Computed values

crystal  symmetry  case  method  remark  result  measured
Al<sub>2</sub>NiPt  Pmn2<sub>1</sub>  -  PBE  -  unit-cell parameter a 4.143 Å; b-axis lattice constant 5.212 Å; c lattice constant 5.204 Å; mass density 9.097 g/cc; avg. NN distance r<sub>NN</sub> 2.510 Å; minimum distance between any two atoms 2.478 Å  -
KCsO (1 1 0)  F-43m  7.0 Å film  PBE+D3(BJ)  -  conduction band minimum below the vacuum level 1.4 eV  -
ZrTiSi2  P21/m  (010) surface, 5.6 Å film  PBE  -  surface energy σ 1.8 J/m^2  -
AlIn<sub>2</sub>As<sub>3</sub> (1 0 0)  I-4m2  4.2 Å film  LDA  -  calculated minimum direct band gap 1.497 eV  -
Mg<sub>3</sub>Ag  -  (0001)-oriented film, about 12 Å thick  PBEsol  -  workfunction 4.0 eV  -
Nb<sub>2</sub>Li<sub>16</sub>N<sub>8</sub>O  R-3  neutral vacant Li site (next to 6 Li, 3 N and 1 O), 27-atom cell  PBE  -  total magnetic moment per cell 1 μ_B; maximum atom-resolved spin moment 0.154 μ_B  -
PbCdLi<sub>2</sub>  Fm-3m  Al on the Cd site, 1 in 8  SevenNet-l3i5 (machine-learned potential)  -  ΔE<sub>sub</sub> 0.5 eV  -
Heusler compound Ru<sub>2</sub>CrSi (1 1 0)  -  6.2 Å film  PBEsol  not the ground state  surface energy σ 2.7 J/m^2  -
4H-Ge  P6<sub>3</sub>/mmc  neutral Cu interstitial, 32-atom cell, from the pure elements  SevenNet-l3i5 (machine-learned potential)  -  defect formation enthalpy ΔH<sub>f</sub> 1.2 eV  -
HfTiO4  I41/amd  -  PBE  -  average high-frequency dielectric constant 4.960  -
NbTiZrN<sub>3</sub> (0 1 0)  Imm2  6.6 Å film  PET-OMAD-S (machine-learned potential)  -  surface energy σ 1.2 J/m^2  -
MoWO<sub>4</sub>Br<sub>4</sub>  Pm  nanosheet, 2 layers  rev-vdW-DF2  -  valence band maximum below the vacuum level 6.9 eV  -
ReHfS<sub>2</sub>Te<sub>2</sub> (1 1 0)  Imm2  5.3 Å film  WC  -  conduction band minimum below the vacuum level 4.6 eV  -
delta-AuSn  P63/mmc  -  r²SCAN+D3(BJ)-ATM  -  density of states N(E) averaged over approximately E<sub>F</sub> ± 0.2 eV 0.316 states/eV per atom; mean Fermi velocity ⟨v<sub>F</sub>⟩ 11.81 10⁵ m/s  -
CuAu-ordered Ga<sub>2</sub>AsP  -  -  GW (G0W0@PBEsol)  -  calculated bandgap energy 1.5 eV  Ga2AsP (alloy, F-43m): band gap 2.0 eV (300 K)
Rh2O3  R-3c  (0001) surface, 4.6 Å film  LDA  -  workfunction 5.2 eV  -